According to PBE0, HfZr2TiO8 [Cmm2] (+2.4% (001) biaxial strain) has a theoretical band gap of 4.86 eV. At the MS2 level, Sc2AlBiO6 [R3] shows a theoretical band gap of 2.83 eV. According to GGA-PBEsol, SbGaS2Te [Imm2] (at p = 4 GPa) has a theoretical band gap of 0.25 eV. At the LDA level, Cd2TiSnO6 [R3] (+1% (0001) biaxial strain) shows a theoretical band gap of 2.02 eV. At the LDA level, 9R Li (-1% axial strain in the [0001] direction) shows a theoretical band gap of 0.00 eV. Measurements on unstrained Li (R-3m) find a band gap of 0 eV (a metal, no gap). According to HSE06@PBE, LuAlO3 [P63/mmc] has a theoretical band gap of 5.50 eV. At the LDA level, NbNH [Pmn21] shows a theoretical band gap of 0.00 eV. At the rev-vdW-DF2 level, MnPS3 [C2/m] shows a theoretical band gap of 0.93 eV. As measured, it has a band gap of 3.0 eV (monoclinic). According to GGA-PBE, Ta2NbVO10 [Amm2] has a theoretical band gap of 1.94 eV. According to PBE0@PBE, LiTaO3 [C2/c] (-3% (100) biaxial strain) has a theoretical band gap of 6.67 eV. Measurements on unstrained LiTaO3 (R3c) find a band gap of 4.8 eV. At the HSE06@PBE level, Al3PAs2 [I-4m2] (+1.5% axial strain in the [100] direction) shows a theoretical band gap of 2.01 eV. According to GW (G0W0 from PBE), Na3BrI2 [P-3m1] (+1% biaxial strain in the (0001) plane) has a theoretical band gap of 5.33 eV. According to GGA-PBE, Ag4TeO5 [P-1] has a theoretical band gap of 0.00 eV. At the HSEsol level, InAuSb2 [R3m] shows a theoretical band gap of 0.00 eV. According to LDA, Li2TaNbO6 [R-3] has a theoretical band gap of 2.90 eV. At the GW (G0W0 from PBE) level, GeSi7 [P-43m] (+2% uniaxial strain along [111]) shows a theoretical band gap of 0.79 eV. According to LAK, Pt3PdGe4 [Pm] (+2% axial strain in the [010] direction) has a theoretical band gap of 0.00 eV. According to HSE06@PBE, Mg3CTe [Pm-3m] has a theoretical band gap of 1.45 eV. According to HSE06@PBE, GeSi2O6 [C222] has a theoretical band gap of 6.42 eV. At the GLLB-SC level, CsCu2Br3 [Cmcm] shows a theoretical band gap of 3.68 eV. In the lab, CsCu2Br3 (Cmcm) shows an optical gap of 3.89 eV (powder, photoluminescence excitation peak at room temperature). According to optB86b-vdW, TaVO5 [P21/m] has a theoretical band gap of 1.51 eV. At the r2SCANh level, SnZrGe2Si2N8 [Pm] (-3% biaxial strain in the (010) plane) shows a theoretical band gap of 3.05 eV. At the GGA-PBEsol level, Li3Ni3TeO8 [R-3m] shows a theoretical band gap of 0.00 eV. According to GW (G0W0 from PBEsol), GaAl3N4 [Pm] has a theoretical band gap of 4.82 eV. In the lab, GaAl3N4 (alloy, P63mc) shows a band gap of 5.2 eV (film, doped, 295 K, photoluminescence).